{"compound": "KMo3Te3", "space_group": "P63/m", "method": "SevenNet-0 (machine-learned potential)", "cell volume per atom [Å3/atom]": 28.7}
{"compound": "CaFCl", "space_group": "P63/mmc, hexagonal", "method": "SevenNet-l3i5 (machine-learned potential)", "cell volume per atom [Å3/atom]": 18.7, "experiment": "CaFCl (P4/nmm): volume 17.23 Å³/atom (diffraction)"}
{"compound": "GaIn4Sb2P3", "space_group": "Cm, monoclinic", "method": "PET-OMAD-S (machine-learned potential)", "cell volume per atom [Å3/atom]": 27.5}
{"compound": "Al2InP2As", "space_group": "Imm2, orthorhombic", "method": "PET-OMAD-S (machine-learned potential)", "cell volume per atom [Å3/atom]": 22.8}
{"compound": "epsilon-SnAg3", "space_group": "Pmmn, orthorhombic", "method": "MACE-MPA-0 (machine-learned potential)", "cell volume per atom [Å3/atom]": 19.5, "experiment": "volume 18.49 Å³/atom (diffraction)"}
{"compound": "TeMoO6", "space_group": "P4cc, tetragonal", "method": "SevenNet-l3i5 (machine-learned potential)", "cell volume per atom [Å3/atom]": 13.7}
{"compound": "Al2PAs", "space_group": "R3m", "method": "DFT-PBE", "cell volume per atom [Å3/atom]": 22.2}
{"compound": "BaSnZr2O6", "space_group": "Pmm2", "method": "DFT-PBE", "cell volume per atom [Å3/atom]": 15.1}
{"compound": "Te11Se", "space_group": "C2, monoclinic", "method": "r²SCAN+D3(BJ)-ATM", "cell volume per atom [Å3/atom]": 34.2}
{"compound": "CsRbSb4S8", "space_group": "P1", "method": "DFT-PBE", "cell volume per atom [Å3/atom]": 30.9}
{"compound": "FeOCl", "space_group": "Pmmn", "method": "rev-vdW-DF2", "remark": "not the ground state", "cell volume per atom [Å3/atom]": 15.7, "experiment": "volume 16.47 Å³/atom (diffraction)"}
{"compound": "yttrium scandium nitride (Y2Sc3N5)", "space_group": "C2/m, monoclinic", "method": "DFT-PBEsol", "cell volume per atom [Å3/atom]": 12.5}
{"compound": "tolbachite (CuCl2)", "method": "SevenNet-0+D3(BJ) (machine-learned potential)", "cell volume per atom [Å3/atom]": 21.5, "experiment": "volume 21.92 Å³/atom (diffraction)"}
{"compound": "hafnium platinum sulfide (HfPt2S6)", "space_group": "P-31m, trigonal", "method": "PBE+D3(BJ)", "cell volume per atom [Å3/atom]": 20.2}
{"compound": "tetragonal WSi2", "space_group": "I4/mmm", "method": "MACE-MPA-0 (machine-learned potential)", "cell volume per atom [Å3/atom]": 13.5, "experiment": "volume 13.48 Å³/atom (diffraction)"}
{"compound": "Heusler Ni2MnSb", "space_group": "Fm-3m, cubic", "method": "RPBE", "cell volume per atom [Å3/atom]": 14.6, "experiment": "volume 13.50 Å³/atom (diffraction)"}
{"compound": "Pb2ZrSnO6", "space_group": "P4mm", "method": "SevenNet-0 (machine-learned potential)", "cell volume per atom [Å3/atom]": 14.7}
{"compound": "NaCu4S4", "space_group": "P-3m1", "method": "DFT-PBE", "cell volume per atom [Å3/atom]": 17.3}
{"compound": "potassium aluminum indium telluride (K2AlInTe4)", "space_group": "I-42m, tetragonal", "method": "DFT-PBE", "cell volume per atom [Å3/atom]": 35.1}
{"compound": "gallium aluminum oxide (Ga3AlO6)", "space_group": "Cm, monoclinic", "method": "SevenNet-0 (machine-learned potential)", "cell volume per atom [Å3/atom]": 10.6}
{"compound": "scandium gallium oxide (ScGaO3)", "space_group": "R3c, rhombohedral", "method": "DFT-PBE", "cell volume per atom [Å3/atom]": 11.1}
{"compound": "lanthanum niobium oxide (La3NbO7)", "space_group": "Cmcm, orthorhombic", "method": "MACE-MPA-0 (machine-learned potential)", "cell volume per atom [Å3/atom]": 15.2, "experiment": "volume 15.01 Å³/atom (diffraction)"}
{"compound": "Sn2S3Se", "space_group": "Cm", "method": "PET-OMAD-S+D3(BJ) (machine-learned potential)", "cell volume per atom [Å3/atom]": 21.7}
{"compound": "α-quartz SiO2", "space_group": "P3221, trigonal", "method": "MACE-MPA-0 (machine-learned potential)", "cell volume per atom [Å3/atom]": 13.4, "experiment": "volume 12.58 Å³/atom (diffraction)"}
{"compound": "Zn7HgSeS7", "space_group": "Pm, monoclinic", "method": "DFT-PBE", "cell volume per atom [Å3/atom]": 21.4}
{"compound": "Cd2PCl", "space_group": "R3m, rhombohedral", "method": "SevenNet-l3i5 (machine-learned potential)", "cell volume per atom [Å3/atom]": 29.6}
{"compound": "zinc tin oxide (ZnSnO3)", "space_group": "Ibam, orthorhombic", "method": "MACE-MPA-0 (machine-learned potential)", "cell volume per atom [Å3/atom]": 18.3}
{"compound": "tantalum niobium vanadium phosphide (TaNb2VP4)", "space_group": "Cm, monoclinic", "method": "SevenNet-l3i5 (machine-learned potential)", "cell volume per atom [Å3/atom]": 15.5}
{"compound": "TaSiAs", "space_group": "P4/nmm, tetragonal", "method": "DFT-PBEsol", "cell volume per atom [Å3/atom]": 15.8, "experiment": "volume 16.03 Å³/atom (diffraction)"}
{"compound": "cesium hafnium bromide (CsHfBr3)", "space_group": "P63/mmc, hexagonal", "method": "DFT-PBEsol", "cell volume per atom [Å3/atom]": 31.3}
{"compound": "In2SiS", "space_group": "R3m, rhombohedral", "method": "PET-OMAD-S (machine-learned potential)", "cell volume per atom [Å3/atom]": 27.1}
{"compound": "h-Al2Ti", "method": "DFT (LDA)", "cell volume per atom [Å3/atom]": 15.1, "experiment": "volume 16.09 Å³/atom (diffraction)"}